Calculated properties

PBEsol predicts that rhombohedral LiAsF6 (lithium hexafluoroarsenate) in R-3 has a G_VRH of 17.66 GPa, a Hill-averaged Young's modulus of 40.15 GPa, a c11 of 35.12 GPa, a c12 of -1.26 GPa and a c13 of 14.10 GPa.

PET-MAD-S 1.6 (machine-learned potential) predicts that trigonal C1 Mo1 Si1 W1 in P3m1 has a G_VRH of 138.1 GPa, a Hill-averaged Young's modulus of 352.0 GPa, a c11 of 408.5 GPa, a c12 of 134.0 GPa, a c13 of 215.9 GPa and a c33 of 401.2 GPa.

PBEsol predicts that wurtzite boron phosphide in P63mc (uniaxial strain ∥ [0001]: +2%) has a G_VRH of 160.1 GPa, a Hill-averaged Young's modulus of 359.1 GPa, a c11 of 404.8 GPa, a c12 of 58.91 GPa and a c13 of 19.10 GPa. As measured, unstrained BP (F-43m) has a shear modulus of 136 GPa and a Young's modulus of 362 GPa (polycrystal, nanoindentation).

PBEsol predicts that hexagonal H1 Se1 Y1 in P-6m2 (uniaxial strain ∥ [11-20]: +0.8%) has a G_VRH of 69.64 GPa, a Hill-averaged Young's modulus of 165.7 GPa, a total energy per atom referenced to zero strain of 0.473 meV atom⁻¹, a uniaxial tensile stress (negative in compression) of 1.289 GPa and a Voigt-Reuss-Hill Poisson ratio ν_VRH of 0.189.

PET-OMAD-S (machine-learned potential) gives cubic Ag4 As3 Mg4 Sb1 in P-43m a G_VRH of 7.27 GPa, a Hill-averaged Young's modulus of 21.06 GPa, a highest Γ-point phonon frequency of the simulation cell of 225.9 cm^-1, a Voigt-Reuss-Hill Poisson ratio ν_VRH of 0.449, a longitudinal sound speed in the polycrystalline material of 3.663 km s⁻¹ and a vt (polycrystal) of 1.111 km s⁻¹.

SevenNet-l3i5 (machine-learned potential) predicts that L12 PdPt3 has a G_VRH of 58.82 GPa, a Hill-averaged Young's modulus of 162.2 GPa, a highest Γ-point phonon frequency of the simulation cell of 170.3 cm^-1, a ΔH_mix from the Fm-3m end members Pd and Pt of -28.38 meV atom⁻¹, a Voigt-Reuss-Hill Poisson ratio ν_VRH of 0.379 and a longitudinal sound speed in the polycrystalline material of 4.052 km s⁻¹.

PBEsol gives orthorhombic K2 Mg2 P1 Sb1 in Imma a G_VRH of 16.32 GPa, a Hill-averaged Young's modulus of 40.23 GPa, a highest Γ-point phonon frequency of the simulation cell of 316.8 cm^-1, a formation energy referenced to the P4/nmm phases of KMgSb and KMgP of 18.11 meV atom⁻¹, a Voigt-Reuss-Hill Poisson ratio ν_VRH of 0.233 and a longitudinal sound speed in the polycrystalline material of 4.135 km s⁻¹.

PBEsol gives 3C-SiC in F-43m a G_VRH of 187.1 GPa, a Hill-averaged Young's modulus of 437.8 GPa, a c11 of 389.2 GPa, a c12 of 137.0 GPa and a c44 of 243.8 GPa. Measurements on SiC (F-43m) find a shear modulus of 168 GPa (β, single crystal, unrelaxed, resolved on {111}<110> slip system, from measured elastic constants), a Young's modulus of 448 GPa, a C11 of 390 GPa (cubic), a C12 of 142 GPa (cubic) and a C44 of 250 GPa (3C).

PBEsol predicts that cubic BN (boron nitride) in F-43m (uniaxial strain ∥ [110]: -2%) has a G_VRH of 398.6 GPa, a Hill-averaged Young's modulus of 902.1 GPa, a total energy per atom referenced to zero strain of 6.976 meV atom⁻¹, a uniaxial tensile stress (negative in compression) of -19.19 GPa and a Voigt-Reuss-Hill Poisson ratio ν_VRH of 0.132. As measured, unstrained BN (cubic, F-43m) has a shear modulus of 409 GPa (isotropic average), a Young's modulus of 909 GPa (polycrystal, 298 K) and a Poisson's ratio of 0.12 (polycrystal, 298 K).

PBEsol predicts that rhombohedral O2 Rb1 Tl1 in R-3m has a G_VRH of 29.60 GPa, a Hill-averaged Young's modulus of 79.13 GPa, a c11 of 126.0 GPa, a c12 of 78.44 GPa and a c13 of 46.58 GPa.

PET-OMAD-S (machine-learned potential) predicts that body-centered cubic thallium has a G_VRH of 5.66 GPa, a Hill-averaged Young's modulus of 16.08 GPa, a c11 of 35.66 GPa, a c12 of 33.12 GPa, a c44 of 13.38 GPa and a Voigt-Reuss-Hill Poisson ratio ν_VRH of 0.421. As measured, it has a C11 of 43 GPa (at 523 K, by inelastic neutron scattering), a C12 of 39 GPa (at 523 K, by inelastic neutron scattering) and a C44 of 12 GPa (at 523 K, by inelastic neutron scattering). As measured, Tl (hcp, P63/mmc) has a Young's modulus of 7.94 GPa. As measured, Tl (hexagonal, P63/mmc) has a shear modulus of 2.8 GPa. As measured, Tl (α-Tl, hcp, P63/mmc) has a Poisson's ratio of 0.45.

SevenNet-l3i5 (machine-learned potential) predicts that cubic Al1 C1 Ta3 in Pm-3m has a G_VRH of 73.87 GPa, a Hill-averaged Young's modulus of 201.5 GPa, a c11 of 453.1 GPa, a c12 of 143.2 GPa, a c44 of 42.71 GPa and a Voigt-Reuss-Hill Poisson ratio ν_VRH of 0.364.